NaNp2F9 (Pnma): theory against experiment

### Volume
| source | value | notes |
|---|---|---|
| expt. | 14.08 Å³/atom | diffraction |
| r2SCAN+U | 13.88 Å³/atom | calculated |
| DFT-r2SCAN | 13.85 Å³/atom | calculated |